At the GGA-PBEsol level, PtGe2 (Pnnm) (remark: doubtful: it includes the strain energy of another functional's geometry) shows an E_f of -0.4 eV/atom.
According to GGA-PBEsol, lambda-manganese dioxide (spins alternating (001) planes) has a volume per atom of 11 Å^3/atom. Measurements on MnO2 (P42/mnm) find a volume of 9.30 Å³/atom (diffraction).
At the GGA-PBEsol level, a sheet of PbGeS2Se2 (on the lattice of SnGeS2Se2) (remark: doubtful) shows a work function φ of 5.5 eV.
According to GGA-PBE, ordered Hf0.25Zr0.5Ti0.25O2 (Pm, no. 6) has a distance from zirconium to the closest atom in its first coordination shell of 2.060 Å and a largest Zr–ligand distance in the first coordination shell of 2.332 Å.
According to GGA-PBEsol, CuCd2ZnO4 (P3m1) (remark: doubtful: the run may have ended in a false, metastable or unconverged electronic or spin state) has a net magnetization of 0.0 Bohr magnetons per atom.
According to GGA-PBEsol, ordered In0.5Ga0.5N (P3m1, no. 156) (-1.2% biaxial strain in the (0001) plane) has a strain energy of 3.763 meV per atom and an average in-plane normal stress (+ tensile, − compressive) of -3.756 GPa.
According to PET-OMat-S (machine-learned potential), Bi2TiAlO6 (R3, no. 146) has a bulk modulus B0 of 109 GPa.
At the PBEsol+D3 level, LuBi2O4Cl (P4/mmm) (-1% biaxial strain in the (001) plane) shows a strain energy of 2.778 meV per atom and an average in-plane normal stress (+ tensile, − compressive) of -2.695 GPa.